{"compound": "Sc3AlN4", "space_group": "Cmmm", "method": "GW (G0W0 from PBE)", "calculated smallest valence-to-conduction band gap at the same k-point [eV]": 1.000}
{"compound": "Nb2O5", "space_group": "P2/m", "measured": "Nb2O5 (orthorhombic, Pbam): band gap 3.5 eV", "method": "DFT-PBE", "calculated smallest valence-to-conduction band gap at the same k-point [eV]": 2.578}
{"compound": "TaIrS4", "space_group": "Pmn21", "system": "+1.6% biaxial strain in the (001) plane, other dimensions held", "method": "HSE06@PBE", "calculated smallest valence-to-conduction band gap at the same k-point [eV]": 1.197}
{"compound": "tetragonal ordered Ca0.5Sr0.5HfO3", "space_group": "P4/mmm, no. 123", "method": "SCAN", "calculated smallest valence-to-conduction band gap at the same k-point [eV]": 4.339}
{"compound": "trigonal ordered Mg0.5Zn0.5O", "space_group": "P3m1, no. 156", "measured": "Mg0.5Zn0.5O (alloy, P63mc): band gap 4.5 eV (film)", "method": "DFT (LDA)", "calculated smallest valence-to-conduction band gap at the same k-point [eV]": 1.836}
{"compound": "α-cristobalite SiO2", "system": "uniaxially strained by -2% along [110]", "measured": "unstrained SiO2 (P42/mnm): optical gap 8.75 eV (single crystal, 290 K, optical absorption threshold)", "method": "revTPSS", "calculated smallest valence-to-conduction band gap at the same k-point [eV]": 5.880}
{"compound": "Sc3GaO6", "space_group": "R3", "system": "on the lattice of In3GaO6", "method": "DFT (LDA)", "calculated smallest valence-to-conduction band gap at the same k-point [eV]": 4.038}
{"compound": "orthorhombic HfZrO3Se", "space_group": "Pmm2, no. 25", "method": "DFT-PBEsol", "calculated smallest valence-to-conduction band gap at the same k-point [eV]": 0.973}
{"compound": "rhombohedral ordered In0.5Ga0.5Se", "space_group": "R3m, no. 160", "method": "PBE+D3(BJ)", "calculated smallest valence-to-conduction band gap at the same k-point [eV]": 0.325}
{"compound": "monoclinic ordered In0.4Ga0.6P", "space_group": "C2, no. 5", "system": "constrained to the In2Ga3As5 lattice", "measured": "In0.4Ga0.6P (alloy, F-43m): band gap 1.85 eV (approximate, 30-35 nm film made by In ion implantation into GaP(111) and annealing)", "method": "hybrid DFT (HSE06)", "calculated smallest valence-to-conduction band gap at the same k-point [eV]": 0.963}
{"compound": "triclinic Na4SnO4", "space_group": "P-1, no. 2", "system": "uniaxially strained by +1% along [001]", "method": "PBE0@PBE", "calculated smallest valence-to-conduction band gap at the same k-point [eV]": 4.374}
{"compound": "tetragonal ordered AlAs0.5Sb0.5", "space_group": "P-4m2, no. 115", "system": "uniaxially strained by +2% along [110]", "method": "GW (G0W0 from PBE)", "calculated smallest valence-to-conduction band gap at the same k-point [eV]": 1.127}
{"compound": "trigonal ordered MoSe0.5Te1.5", "space_group": "P3m1, no. 156", "system": "+1.6% uniaxial deformation along [0001], cell otherwise fixed", "method": "PBE0", "remark": "doubtful: the pseudopotential, basis or grid may have caused an error", "calculated smallest valence-to-conduction band gap at the same k-point [eV]": 1.980}
{"compound": "monoclinic LaYSc2O6", "space_group": "Cm, no. 8", "system": "uniaxially strained by +1.5% along [100]", "method": "hybrid DFT (HSE06)", "calculated smallest valence-to-conduction band gap at the same k-point [eV]": 4.993}
{"compound": "hexagonal AlB7N8", "space_group": "P-6m2, no. 187", "system": "at a pressure of 1.5 GPa", "method": "HSE06@PBE", "calculated smallest valence-to-conduction band gap at the same k-point [eV]": 3.954}
{"compound": "monoclinic ZrI4", "space_group": "P2/c, no. 13", "system": "+2.4% uniaxial deformation along [100], cell otherwise fixed", "method": "hybrid DFT (HSE06)", "calculated smallest valence-to-conduction band gap at the same k-point [eV]": 2.660}
{"compound": "orthorhombic ZrSiO4", "space_group": "Cmmm, no. 65", "method": "GW (G0W0 from PBEsol)", "calculated smallest valence-to-conduction band gap at the same k-point [eV]": 3.293}
{"compound": "YPS4", "space_group": "I-4", "method": "HSE03", "calculated smallest valence-to-conduction band gap at the same k-point [eV]": 2.790}
{"compound": "tetragonal LuTaO4", "space_group": "P-4m2, no. 115", "system": "at a pressure of 10 GPa", "method": "DFT-PBEsol", "calculated smallest valence-to-conduction band gap at the same k-point [eV]": 2.618}
{"compound": "Mg2CdZn3O6", "space_group": "R3", "method": "revPBE+D3(BJ)", "calculated smallest valence-to-conduction band gap at the same k-point [eV]": 1.363}
{"compound": "tetragonal ScTaO4", "space_group": "P-4m2, no. 115", "system": "constrained to the YTaO4 lattice", "method": "hybrid DFT (HSE06)", "calculated smallest valence-to-conduction band gap at the same k-point [eV]": 4.139}
{"compound": "MoSSe", "system": "2D sheet, +1.6% in-plane uniaxial strain perpendicular to the shortest lattice vector", "method": "HSE06@PBE", "calculated smallest valence-to-conduction band gap at the same k-point [eV]": 2.181}
{"compound": "spinel ZnGa2O4", "system": "+3.6% uniaxial deformation along [111], cell otherwise fixed", "method": "DFT-PBEsol", "calculated smallest valence-to-conduction band gap at the same k-point [eV]": 2.311}
{"compound": "NaNbCl6", "system": "2D sheet", "method": "HSE06@PBE", "calculated smallest valence-to-conduction band gap at the same k-point [eV]": 3.993}